{"compound": "GaSeCl", "space_group": "Pnnm", "method": "r2SCAN+rVV10", "electron effective mass [m_e]": 0.32}
{"compound": "Sb2Se3", "space_group": "P63mc", "method": "r2SCAN+rVV10", "remark": "without LO-TO splitting", "highest zone-center phonon [cm-1]": 246, "experiment": "Sb2Se3 (orthorhombic Pbnm, Pnma): highest zone-centre phonon 213.3 cm⁻¹ (single crystal, Raman spectroscopy)"}
{"compound": "Na4Te3", "space_group": "I-43d", "method": "r2SCAN+rVV10", "magnetic moment [μB/atom]": 0.29}
{"compound": "sodium hydrogen sulfide", "space_group": "R3m", "system": "gap: HSE06", "method": "the Bethe-Salpeter equation (on r2SCAN's bands, from HSE06's gap)", "photon energy of the first bright exciton (counted from HSE06's gap) [eV]": 3.93}
{"compound": "PtCd2", "space_group": "P4/mmm", "method": "r2SCAN meta-GGA", "volume [Å³/atom]": 21.6}
{"compound": "LuPd2Au", "space_group": "P4/mmm", "method": "r2SCAN meta-GGA", "magnetic moment [μB/atom]": 0.00}
{"compound": "MgPtSi", "space_group": "Pnma", "system": "wavelength: 633, thickness: 10", "method": "PBE, from the optical spectrum", "plasma energy of the free electrons [eV]": 5.07}
{"compound": "K7NaSe3", "space_group": "P63mc", "method": "r2SCAN+rVV10", "magnetic moment [μB/atom]": 0.00}
{"compound": "caesium dichlorobromide", "space_group": "Pnma", "method": "evGW0 from r2SCAN", "least direct gap by evGW0 [eV]": 5.92}
{"compound": "TlSbP2Se6", "space_group": "P21", "method": "r2SCAN+rVV10", "formation energy [eV/atom]": -0.24}
{"compound": "Tc2OsC", "space_group": "P63/mmc", "method": "r2SCAN meta-GGA", "density [g/cm³]": 13.84, "energy above competing phases [meV/atom]": 101, "cohesive energy [eV/atom]": 7.04, "states at Fermi level [per eV per atom]": 0.48}
{"compound": "CsCdSb", "space_group": "P-6m2", "method": "r2SCAN+rVV10", "density [g/cm³]": 5.12, "cohesive energy [eV/atom]": 2.15}
{"compound": "Sr2TaSbO6", "space_group": "P21/c", "method": "r2SCAN meta-GGA", "density-of-states mass of the electrons [mₑ]": 0.55, "electron mass in the lightest direction [mₑ]": 0.48, "electron mass in the heaviest direction [mₑ]": 0.78, "electrons' distance to the next band at their edge [eV]": 0.15, "density-of-states mass of the holes [mₑ]": 0.76, "hole mass in the lightest direction [mₑ]": 0.37}
{"compound": "chalcopyrite AGSe", "method": "r2SCAN+rVV10", "density [g/cm³]": 5.69, "cohesive energy [eV/atom]": 3.42, "experiment": "density 5.84 g/cm³ (chalcopyrite, X-ray), cohesive energy 3.651 eV per atom (mass spectrometry)"}
{"compound": "lanthanum dibromide", "space_group": "I4/mmm", "method": "r2SCAN+rVV10", "magnetic moment [μB/atom]": 0.00}
{"compound": "VMo2SiC", "space_group": "Cmcm", "method": "r2SCAN meta-GGA", "formation energy [eV/atom]": -0.37}
{"compound": "mercury(II) molybdate", "space_group": "I41/a", "method": "HSE06 hybrid DFT", "calculated least direct gap [eV]": 3.18}
{"compound": "Be2B3P7O24", "space_group": "P2/c", "method": "r2SCAN+rVV10", "remark": "without LO-TO splitting", "highest zone-center phonon [cm-1]": 1369}
{"compound": "Nb6GeAs", "space_group": "Pm-3", "method": "r2SCAN meta-GGA", "magnetic moment [μB/atom]": 0.00}
{"compound": "K4BeP2", "space_group": "R-3m", "method": "r2SCAN+rVV10", "density [g/cm³]": 1.71, "energy above competing phases [meV/atom]": -55, "cohesive energy [eV/atom]": 2.61}
{"compound": "wurtzite-derived zinc antimony nitride", "method": "a calculation of effective masses (r2SCAN on HSE06's structure, without spin-orbit coupling)", "hole mass in the lightest direction [mₑ]": 1.21, "hole mass in the heaviest direction [mₑ]": 2.86, "holes' distance to the next band at their edge [eV]": 0.02, "least vertical distance from the electrons' band to the next, near its edge, in r2SCAN [eV]": 2.53, "holes' least distance to the next band, among the states near their edge [eV]": 0.00}
{"compound": "TaOI2", "space_group": "Pmma", "system": "temperature: 300", "method": "Boltzmann equation in r2SCAN+rVV10", "mean lattice thermal conductivity at 300 K by the Boltzmann equation in r2SCAN [W/(m K)]": 11.47, "lattice thermal conductivity in its worst direction at 300 K by the Boltzmann equation in r2SCAN [W/(m K)]": 0.86, "ratio of the lattice thermal conductivity in r2SCAN with dispersion forces at 300 K in the best direction to that in the worst": 25.4, "mean width of the phonons, as a share of their frequency, in r2SCAN with dispersion forces at 300 K [%]": 1.0, "share of the lattice thermal conductivity that is tunnelling between modes at 300 K by the Boltzmann equation in r2SCAN [%]": 2}
{"compound": "RbCaSb", "space_group": "P4/nmm", "method": "a fit to the RPA's screening (on r2SCAN's bands)", "inverse range of the screening [Å⁻¹]": 1.07}
{"compound": "Zn4Sb2S7", "space_group": "Cm", "method": "r2SCAN+rVV10", "magnetic moment [μB/atom]": 0.00}
{"compound": "CaAl2Ge2", "space_group": "P-3m1", "method": "r2SCAN meta-GGA", "density [g/cm³]": 3.69, "energy above competing phases [meV/atom]": -118, "cohesive energy [eV/atom]": 3.89, "states at Fermi level [per eV per atom]": 0.05}
{"compound": "TlBi3O4Br2", "space_group": "Amm2", "method": "r2SCAN meta-GGA", "static dielectric constant": 27.2}
{"compound": "CaPb2S3", "space_group": "P-3m1", "method": "r2SCAN, of the electrons alone, at long wavelengths", "refractive index": 2.892, "birefringence": 0.123}
{"compound": "Sr3Be2P2F4", "space_group": "I4/mmm", "method": "r2SCAN meta-GGA", "volume [Å³/atom]": 16.3}
{"compound": "SrGeN", "space_group": "P4/nmm", "method": "DFT (PBEsol)", "coherence length without defects [nm]": 392, "product of λ and the phonons' mean square energy [meV²]": 269, "spread of the superconducting gap over the Fermi surface [%]": 38, "London penetration depth without defects [nm]": 49, "logarithmic mean energy of the phonons that couple [meV]": 13.4}
{"compound": "K3Pd2As4", "space_group": "Amm2", "method": "r2SCAN+rVV10", "highest plasma frequency [eV]": 2.91, "ratio of the highest to the middle plasma frequency": 2.6}
{"compound": "Rb2PdP2", "space_group": "Cmcm", "method": "r2SCAN meta-GGA", "electronic permittivity by r2SCAN": 6.44}
{"compound": "LiCu2Al", "space_group": "Fm-3m", "method": "r2SCAN meta-GGA", "share of sunlight that a flat surface absorbs [%]": 20, "plasmonic quality −ε1/ε2 at 633 nm": 3.22, "reflectance at 633 nm [%]": 85, "transmittance of daylight through a film 10 nm thick [%]": 56, "contrast of the reflectance between polarisations at 633 nm [points]": 0, "mean ε2 of the transitions between bands from 800 to 2500 nm": 13.0}